Computed values

HSE06@PBE predicts that Ba3P6N8O6 (P-3) (+4.5% shear strain between [1-100] and [11-20]) has a computed energy band gap of 6.0 eV. PBEsol predicts that FeTeSe (Pmn21) (-0.75% uniaxial strain along [010]) has an E_strained − E_unstrained of 0.583 meV per atom and a σ_uniaxial (tensile > 0) of -1.330 GPa. PBE+D3(BJ) gives Al4Te2SeS (P3m1) (remark: doubtful) a direction-averaged optical dielectric constant of 7.670 and a long-wavelength refractive index n_∞ averaged over polarisation directions of 2.769. PBE predicts that rock-salt tin(II) sulfide (Fm-3m) has an atomic volume of 25 Å3/atom. Experimentally, it has a volume of 24.39 Å³/atom (diffraction). PET-OMAD-S+D3(BJ) (machine-learned potential) gives Ga2SeS (P-6m2) a lowest zone-center optical phonon frequency (negative if imaginary) of 24.85 1/cm. PBE predicts that KLaZr2O6 (Amm2) (remark: doubtful) has a conduction-band effective mass of 0.82 m₀. PBE+D3(BJ) gives InSe (indium monoselenide) (P63/mmc) a bulk modulus B of 54 GPa. Experiment gives InSe (phase not stated) a bulk modulus of 24 GPa. HSE06 predicts that CoO (cobalt monoxide) (P42/mmc) has a maximum atom-resolved spin moment of 0.341 Bohr magnetons. As measured, CoO (Fm-3m) has an ordered moment of 3.98 μB (for Co). PBEsol predicts that Ge3C (Pmn21) (on the lattice of Si3C) has a N(E) within ~0.2 eV of E_F of 0.115 states/eV per atom. PBEsol gives EuTiO3 (Pm-3m) (-1.2% biaxial strain in the (110) plane) (remark: doubtful) a N(E) within ~0.2 eV of E_F of 0.731 states/eV per atom and a degree of spin polarisation around E_F of 74.01 %. PBE gives TiHfPb2O6 (Pmm2) (remark: doubtful) a directionally averaged hole effective mass (harmonic mean) of 0.512 m₀. CHGNet 0.3.0 (machine-learned potential) gives GeSi2O6 (C222) an atomic volume of 15 Å3/atom.